Compound & Space group & Theory & Remark & Bulk modulus K [GPa] & measured \\
\hline
RbKC$_2$ (rubidium potassium carbide) & P$\bar{1}$, #2 & PET-OMAD-S (machine-learned potential) & - & 16 & - \\
C$_{16}$H$_{10}$HgN$_4$O$_2$ & P$\bar{1}$, #2 & r2SCAN+D3(BJ) & - & 16 & - \\
K4CdAs2 & R-3m & hybrid DFT (HSE06) & - & 16 & - \\
LiH$_3$NCl & P2$_1$, #4 & rev-vdW-DF2 & - & 17 & - \\
PSiF$_7$ & P$\bar{1}$, #2 & rVV10 & - & 11 & - \\
Mn$_2$GeCl$_6$ & P$\bar{3}$1m, #162 & rev-vdW-DF2 & - & 23 & - \\
Ca2MnCl6 & R-3 & r2SCAN+rVV10 & - & 20 & - \\
GeSi$_5$ & R32, #155 & GFN1-xTB (tight binding) & - & 82 & - \\
rock-salt GaTe & Fm$\bar{3}$m, #225 & DFT (PBEsol) & - & 56 & GaTe (C2/m): bulk modulus = 30 GPa (lattice constants under pressure) \\
CaGdSeS & P4mm, #99 & SevenNet-0 (machine-learned potential) & not the ground state & 61 & - \\
YSc$_2$As$_3$ (yttrium scandium arsenide) & I4/mmm, #139 & DFT (r2SCAN) & - & 87 & - \\
MoIr3Co2 & C2/m & DFT (PBEsol) & - & 312 & - \\
FePtAl$_2$ intermetallic & P4/mmm, #123 & DFT (LDA) & - & 214 & - \\
HfFe4Ag & F-43m & DFT (r2SCAN) & - & 152 & - \\
Y$_2$AuMg intermetallic & Fm$\bar{3}$m, #225 & DFT (r2SCAN) & - & 66 & - \\
Cr5Si & Cmmm & SevenNet-l3i5 (machine-learned potential) & - & 199 & - \\
Mn$_3$Ga$_5$ intermetallic & Pmmm, #47 & SevenNet-l3i5 (machine-learned potential) & - & 68 & - \\
YTi$_3$N$_4$ (yttrium titanium nitride) & P6$_3$/mmc, #194 & MACE-MPA-0 (machine-learned potential) & - & 236 & - \\
NbRu$_5$NiAl$_5$ intermetallic & I$\bar{4}$m2, #119 & DFT (r2SCAN) & - & 219 & - \\
Fe$_3$CuSi$_4$ (iron copper silicide) & R3, #146 & PET-OMat-S (machine-learned potential) & - & 198 & - \\
C$_6$H$_4$F$_4$Br$_2$Bi$_2$ & P$\bar{1}$, #2 & rVV10 & - & 11 & - \\
Zn$_2$HgS$_2$Te & Cm, #8 & Stillinger-Weber (force field) & - & 77 & - \\
La$_6$InSe$_8$ (lanthanum indium selenide) & Fm$\bar{3}$m, #225 & PET-OMat-S (machine-learned potential) & - & 55 & - \\
MnCo$_6$Ga$_6$ intermetallic & Immm, #71 & PET-OMat-S (machine-learned potential) & - & 115 & - \\